DFT results

1. NaAgClBr (R3m), +1.5% biaxial strain in the (0001) plane: PBE+D3 calculated lowest direct band-gap energy E_dir 2.336 eV
2. rhombohedral ordered CdSn₀.₅Ge₀.₅O₃ (R3): mBJ calculated lowest direct band-gap energy E_dir 2.395 eV
3. rhombohedral Cs₂O (R3̄m), uniaxial strain ε = +1.5% along [11̄00]: PBEsol calculated lowest direct band-gap energy E_dir 0.990 eV [experiment: unstrained Cs2O (R-3m): smallest direct gap = 2.2 eV (powder, 4.2 K, optical absorption)]
4. trigonal Lu₂Ge₂O₅ (P3̄m1), P = 2 GPa: PBEsol calculated lowest direct band-gap energy E_dir 0.807 eV
5. tetragonal BVO₄ (I4̄), uniaxial strain ε = +1.6% along [110]: HSEsol calculated lowest direct band-gap energy E_dir 4.382 eV
6. monoclinic SbB₇N₈ (Cm), uniaxial strain ε = +1.5% along [010]: PBE+D3(BJ) (remark: doubtful: the gap is so narrow that the bands may be crossed or inverted) calculated lowest direct band-gap energy E_dir 0.874 eV
7. monoclinic Ga₅AlN₆ (Cm): HSE06@PBE calculated lowest direct band-gap energy E_dir 3.297 eV
8. monoclinic Zr₃Si₃N₈ (Pm): PBEsol calculated lowest direct band-gap energy E_dir 1.891 eV